Pt<sub>7</sub>Cu<sub>2</sub> (space group P-31m), Li replacing Cu, on 1 of 6 sublattice sites by GGA-PBEsol => substitutional energy -1.09 eV
Mg3Ru3Ga2B (space group P31m), Pb substituting for Mg, 1 in 9 by optB88-vdW => density of states within about 0.4 eV of the Fermi energy 0.425 states/eV per atom
AgCuAl<sub>2</sub>Se<sub>4</sub> (100) (space group I-42m), 5.6 Å thick film by r2SCAN meta-GGA => EA 4.67 eV
Co<sub>2</sub>Pt<sub>3</sub>Ni (space group P-3), neutral vacant Ni site, 36-atom supercell, elemental reference states by r2SCAN meta-GGA (remark: doubtful: it includes the strain energy of another functional's geometry) => formation energy 1.20 eV
Mn<sub>2</sub>Cl<sub>2</sub>BrI (space group Cm), neutral vacant Cl site (site 1 of 2), 24-atom supercell by r2SCAN meta-GGA => total spin magnetic moment of the cell 1 μB, maximum local spin moment 4.528 μB
Ti<sub>4</sub>AlC<sub>2</sub>S (space group P-6m2), neutral vacant Al site, 32-atom supercell by GGA-PBEsol => density of states within about 0.4 eV of the Fermi energy 0.441 states/eV per atom
MgHf<sub>2</sub>Zr (space group P4mm), In replacing Mg, on 1 of 9 sublattice sites by TM (remark: doubtful: it includes the strain energy of another functional's geometry) => substitutional energy -1.05 eV
FeSi-type PdAl (110), 13.7 Å thick film by DFT-LDA => work function Φ 4.75 eV
In<sub>6</sub>Ga (space group C2/m), Mg replacing In (next to 2 Ga and 10 In), on 1 of 24 sublattice sites by HSE06 hybrid DFT => substitutional energy -0.17 eV
Sc<sub>4</sub>HfN<sub>4</sub> (space group R-3m) by MACE-MPA-0 (machine-learned potential) => lowest q = 0 optical phonon frequency ν<sub>opt</sub> (minus sign if imaginary) 100.8 cm^-1
Mg<sub>2</sub>AlGa<sub>3</sub>Ge<sub>2</sub>N<sub>8</sub> (space group Cm) by PET-OMAD-S (machine-learned potential) => isotropic shear modulus μ (Hill approximation) 85.86 GPa, aggregate Young's modulus Y (VRH) 217.9 GPa, ω<sub>max</sub>(Γ) of the simulation cell 769.8 cm^-1, ΔH<sub>mix</sub> relative to MgGa<sub>2</sub>GeN<sub>4</sub> (Amm2) and MgAl<sub>2</sub>GeN<sub>4</sub> (Amm2) 0.466 meV/atom, ν<sub>VRH</sub> 0.269, speed of sound (longitudinal, polycrystalline) 7.473 km s⁻¹
Hf<sub>4</sub>Co<sub>7</sub>Ge<sub>6</sub> (space group Im-3m), Cd replacing Ge, on 1 of 12 sublattice sites by DFT-LDA => density of states within about 0.4 eV of the Fermi energy 0.485 states/eV per atom
MoReS<sub>3</sub>Se (space group P2/m) by rVV10 => lowest q = 0 optical phonon frequency ν<sub>opt</sub> (minus sign if imaginary) 24.76 cm^-1
CoAgSb<sub>2</sub> (space group P-3m1) by GGA-PBEsol => density of states within about 0.4 eV of the Fermi energy 0.650 states/eV per atom
TaRh<sub>3</sub> (space group P6<sub>3</sub>/mmc) by r²SCAN+SOC => volume per atom 14.4 Å³ per atom; vs observed: TaRh3 (Pm-3m): volume = 14.38 Å³/atom (diffraction)
BaAg<sub>2</sub>InSe<sub>4</sub> (100) (space group I-42m), 10.8 Å thick film by r2SCAN meta-GGA => mean nearest-neighbor separation 2.647 angstrom, slab thickness d between the centres of the outermost atoms 10.22 angstrom, shortest interatomic distance d<sub>min</sub> 2.513 angstrom
ZrPdIn<sub>2</sub> (110) (space group Cmcm), 8.1 Å thick film by GGA-PBEsol => E<sub>surf</sub> 1.59 J/m²
Pt<sub>4</sub>Cu<sub>5</sub> (001) (space group I4/mmm), 3.8 Å thick film by GAM => work function Φ 4.96 eV
Sr2HgP2 (space group Cmc21), neutral Sr vacancy (9-fold site), 30-atom cell, from the pure elements by r2SCAN meta-GGA => formation energy 4.70 eV
Hf<sub>5</sub>Se<sub>4</sub> (space group I4/m) by GGA-PBEsol => single-crystal elastic constant C33 171.0 GPa, single-crystal elastic constant C44 70.99 GPa, ν<sub>VRH</sub> 0.270, speed of sound (longitudinal, polycrystalline) 3.917 km s⁻¹, polycrystalline transverse sound velocity 2.198 km s⁻¹, Debye temperature (elastic) 265.8 K
Ta<sub>3</sub>Al (001) (space group Cmcm), 4.7 Å thick film by HSE06 hybrid DFT => density of states within about 0.2 eV of the Fermi energy 0.879 states/eV per atom
Ga<sub>2</sub>NP, (110)-oriented film, ~9 Å thick, indexed on the ordered crystal's axes by GGA-PBEsol => EA 4.01 eV
K<sub>4</sub>Ta<sub>3</sub>BiO<sub>12</sub> (space group Im-3m), Nb replacing Ta, on 1 of 6 sublattice sites by r²SCAN+D3(BJ)-ATM => substitutional energy 0.78 eV
KIn<sub>2</sub>ClBr<sub>2</sub> (space group I4/mmm), neutral vacant Br site, 30-atom supercell, elemental reference states by HSE06 hybrid DFT (remark: doubtful: it includes the strain energy of another functional's geometry) => formation energy 2.97 eV
LiMgLa<sub>2</sub>Rh<sub>2</sub>Si<sub>4</sub> (space group C222) by r2SCAN meta-GGA => density of states within about 0.4 eV of the Fermi energy 0.573 states/eV per atom, isotropic shear modulus μ (Hill approximation) 55.10 GPa, aggregate Young's modulus Y (VRH) 140.8 GPa, ΔH<sub>mix</sub> relative to MgLaRhSi<sub>2</sub> (I-4m2) and LiLaRhSi<sub>2</sub> (I-4m2) 11.94 meV/atom, ν<sub>VRH</sub> 0.277, speed of sound (longitudinal, polycrystalline) 5.621 km s⁻¹
Hf<sub>2</sub>STe<sub>3</sub> (space group Pm) by HSE06+D3(BJ) => density of states within about 0.4 eV of the Fermi energy 0.118 states/eV per atom
In<sub>5</sub>PAs<sub>2</sub>Sb<sub>2</sub> (100) (space group Imm2), 6.6 Å thick film by r2SCAN meta-GGA => mean nearest-neighbor separation 2.642 angstrom, slab thickness d between the centres of the outermost atoms 5.108 angstrom, shortest interatomic distance d<sub>min</sub> 2.525 angstrom
Sc<sub>7</sub>TaAg<sub>4</sub>Zn<sub>4</sub> (space group I4/mmm), dopants close together by r²SCAN+SOC (remark: doubtful: it includes the strain energy of another functional's geometry) => pair interaction energy (negative = attractive) -0.413 eV
Ca<sub>3</sub>MgLa<sub>2</sub>Pt<sub>4</sub> (space group C222) by SCAN+rVV10 => formation enthalpy -0.92 eV/atom
Mg<sub>3</sub>Hf<sub>2</sub> (space group R-3m), neutral vacant Mg site (next to 12 Mg), 35-atom supercell by r2SCAN meta-GGA => mean outward relaxation of the nearest neighbours around the defect -0.021 angstrom, greatest distance moved by any host atom 0.029 angstrom
ZnAl<sub>2</sub>SnO<sub>6</sub> (space group R3), neutral vacant Al site (site 1 of 2), 40-atom supercell, elemental reference states by HSE06 hybrid DFT (remark: doubtful: it includes the strain energy of another functional's geometry) => formation energy 12.76 eV
SrZn<sub>3</sub> (space group Pmmn) by r²SCAN+SOC => volume per atom 22.3 Å³ per atom